RPBE run on Ti2CuGa5(112) in P4/mmm finished: adsorption energy of H by RPBE = -0.25 eV
r2SCAN meta-GGA run on Gd2Fe2I in P63/mmc finished: bulk modulus = 35 GPa
r2SCAN meta-GGA run on RhIrP(111) in Fm-3m finished: work function = 4.67 eV
r2SCAN meta-GGA run on Tl4In2Cr3Ti3Se16 in P-1 (remark: the magnetic order is undecided) finished: net moment = 0.10 μB/atom
HSE06+D3 run on wurtzite cadmium telluride finished: calculated least direct gap = 1.72 eV, calculated band gap with spin-orbit coupling = 1.42 eV, density = 5.95 g/cm³, energy above competing phases = 5 meV/atom; vs lab value: density 5.9 g/cm³ (wurtzite, 300 K); CdTe (P63mc): band gap 1.47 eV (film, UV-Vis absorption)
r2SCAN meta-GGA run on Ba3NiO5 in I4/mcm finished: shear modulus = 35 GPa, Young's modulus = 92 GPa
r2SCAN meta-GGA run on MgHfO3 in R-3, (0001) surface finished: ionization energy = 6.05 eV
r2SCAN meta-GGA run on samarium nitride in Fm-3m, spin-paired calculation finished: energy of formation = -1.75 eV/atom; vs lab value: SmN (rock salt, Fm-3m): formation enthalpy -330 kJ/mol
r2SCAN meta-GGA run on Y3Hf2Ge3 in P63/mcm finished: energy of formation = -0.79 eV/atom
r2SCAN+U run on Ruddlesden–Popper Sr2FeO3F finished: calculated least direct gap = 2.83 eV
HSE06 hybrid DFT run on La6RuI10 in P-1 finished: calculated band gap = 0.51 eV
HSE06 hybrid DFT run on Ba7Al2Se9 in P312 finished: calculated least direct gap = 2.31 eV, calculated band gap with spin-orbit coupling = 2.22 eV
a search for surface states (r2SCAN) run on InPO4 in Pnma, face: (1 2 1) (remark: may differ on a face or cut of like energy) finished: calculated gap at the face = 2.82 eV
r2SCAN meta-GGA run on Ti3SnN2 in P63/mmc, (10-12) surface finished: surface energy = 1.30 J/m2
r2SCAN meta-GGA run on La6Zn2O6Te2Se3 in I-4m2 finished: energy of formation = -2.81 eV/atom
r2SCAN meta-GGA run on In2TeS2 in R-3m finished: shear modulus = 16 GPa, Young's modulus = 40 GPa
r2SCAN+rVV10 run on In2Ge2O7 in Fd-3m, (211) surface finished: ionization energy = 6.14 eV
r2SCAN+rVV10 run on TlYSe2 in P63/mmc, (0001) surface finished: semilocal ionisation energy = 3.85 eV, semilocal electron affinity = 2.46 eV
HSE06 hybrid DFT run on MgMnTa4O12 in Cmmm finished: calculated band gap = 3.28 eV
r2SCAN meta-GGA run on Pd4Sb7P in R3 finished: shear modulus = 38 GPa, Young's modulus = 102 GPa
r2SCAN+rVV10 run on Zn3Se2S(010) in Cc finished: surface energy = 0.59 J/m2
r2SCAN meta-GGA run on K4Sc14S21 in Cm finished: density = 2.71 g/cm³, energy above competing phases = 24 meV/atom, cohesive energy = 5.24 eV/atom, states at Fermi level = 0.29 per eV per atom
HSE06 hybrid DFT run on Ga(OH)2Cl in Cc finished: calculated band gap = 4.80 eV
r2SCAN meta-GGA run on Sc9Pt10 in P4/m finished: volume = 17.9 Å³/atom